[PET-OMAD-S (machine-learned potential)] Sc6MoO12 (R-3, No. 148): wavenumber of the lowest-lying optical phonon at the Brillouin zone centre (negative if imaginary) = 122.7 1/cm
[HSE06 hybrid DFT] Y3Co7Ir2 (R-3m) (remark: doubtful): mean atomic volume = 16.4 Å³ per atom
[r2SCAN meta-GGA] Cu2HgSnTe4 (Aem2, No. 39): E_f = -0.18 eV atom⁻¹
[r2SCAN meta-GGA] C7H5N3O6 (P-1, No. 2) (remark: doubtful): directionally averaged hole effective mass (harmonic mean) = 5.108 mₑ
[r2SCAN meta-GGA] Hf2TaS5Te (P3m1): mean density of states in a window of roughly ±0.2 eV centred on EF = 0.344 states/eV per atom
[HSE06+D3(BJ)] C4S6 (P2_1/c, No. 14) (remark: doubtful): conduction-band effective mass = 1.48 mₑ
[r2SCAN meta-GGA] CuSnBi2 (I-42d, No. 122): ρ_calc = 7.661 g/cc, mean nearest-neighbor separation = 2.692 Å, lattice parameter a = 6.406 Å, c lattice constant = 12.68 Å, average Cu-site bond length (4 nearest neighbors) = 2.609 Å
[r2SCAN meta-GGA] Hg3WN4 (I-42m, No. 121): mean atomic volume = 16.2 Å³ per atom
[HSE06 hybrid DFT] sodium hexafluoroscandate (Fm-3m, No. 225): computed VBM–CBM gap = 7.74 eV
[DFT (PBEsol)] inverse perovskite Sr3GeO (Pnma, No. 62), (001) biaxial strain, ε = +1.5%: mean atomic volume = 25.7 Å³ per atom; vs experiment: unstrained Sr3GeO (Pnma): volume 25.73 Å³/atom (diffraction)
[vdW-DF2] NbSn3S2Se6 (P2/m, No. 10): mean density of states in a window of roughly ±0.4 eV centred on EF = 0.279 states/eV per atom
[rVV10] C4H7I2NS2 (Cc, No. 9) (remark: without LO-TO splitting): maximum zone-center phonon frequency (no LO-TO splitting) = 3079 1/cm
[HISS] C18H12N2O2 (C2, No. 5), pressure: 6 GPa: computed direct band gap = 3.713 eV
[r2SCAN meta-GGA] LiBa4Ta3O12 (Im-3m, No. 229): E_f = -3.24 eV atom⁻¹
[optB88-vdW] HfTaSeTe3 (Pm, No. 6), +2% equibiaxial strain in (001), other strain components zero: mean density of states in a window of roughly ±0.2 eV centred on EF = 0.486 states/eV per atom
[DFT (PBEsol)] Sr2P2O2Se3 (C2/m, No. 12) (remark: doubtful): conduction-band effective mass = 0.28 mₑ
[MGGAC] Rb4WO5 (I4, No. 79): conduction-band effective mass = 0.65 mₑ
[HSE06 hybrid DFT] GaBN2 (P3m1, No. 156): computed VBM–CBM gap = 4.74 eV
[r2SCAN meta-GGA] CuPN2 (I-42d), +1.6% biaxial strain in the (100) plane: E(ε) − E(0) = 4.941 meV/atom, mean in-plane stress σ∥ (positive = tensile) = 5.396 GPa
[r2SCAN+rVV10] ZrSn2PtS8 (P3m1, No. 156), +3% [1-100] uniaxial strain: average transverse strain = -0.857 %
[r2SCAN meta-GGA] CaMn2O3 (Immm, No. 71) (remark: doubtful): conduction-band effective mass = 0.69 mₑ
[r2SCAN meta-GGA] NaAuSe2 (C2/m, No. 12): E_f = -0.59 eV atom⁻¹
[r2SCAN meta-GGA] Hf3TiFe4 (P4/mmm, No. 123): B0 = 186 GPa
[DFT (PBEsol)] CsCl-type IrAl: mean atomic volume = 13.4 Å³ per atom
[DFT (PBEsol)] Ru3Co4Ni (Pm): average Ru-site bond length (12 nearest neighbors) = 2.551 Å
[optB86b-vdW] C54 RuAl2, (001) biaxial strain, ε = +1%: E(ε) − E(0) = 2.883 meV/atom, mean in-plane stress σ∥ (positive = tensile) = 3.325 GPa
[HSE06 hybrid DFT] 6H-zinc sulfide, (10-10) biaxial strain, ε = +2%: mean atomic volume = 20.4 Å³ per atom; vs experiment: unstrained ZnS (10-layer polytype, P63mc): volume 19.76 Å³/atom (diffraction)
[PET-OMat-S (machine-learned potential)] TaRh2 (C2/m, No. 12): mean atomic volume = 15.3 Å³ per atom
[HSEsol] InTe2 (P-3m1, No. 164), (10-10) biaxial strain, ε = -1%: computed VBM–CBM gap = 0.00 eV
[WC] Ti3Ga (I4/mmm, No. 139), +3% equibiaxial strain in (001), other strain components zero: mean density of states in a window of roughly ±0.2 eV centred on EF = 1.030 states/eV per atom, average Fermi velocity = 2.274 10⁵ m/s
[r2SCAN meta-GGA] cubic CsPbBr3 (Pm-3m), -0.5% uniaxial strain along [110]: ρ_calc = 4.591 g/cc, mean nearest-neighbor separation = 3.213 Å, shortest Cs–neighbor distance in the first coordination shell = 4.182 Å, longest Cs bond length in the first coordination shell = 4.218 Å, average transverse strain = 0.188 %; vs experiment: unstrained CsPbBr3 (orthorhombic, Pnma): density 4.86 g/cm³
[mBEEF] HfZrNb2N4 (P3m1) (remark: doubtful: it includes the strain energy of another functional's geometry): E_f = -1.10 eV atom⁻¹